(NH4)2H2P2O6 (Pccn): calculated and measured properties

Volume
- expt.: 9.74 Å³/atom (210 K, diffraction)
- calculated, r2SCAN+rVV10: 9.33 Å³/atom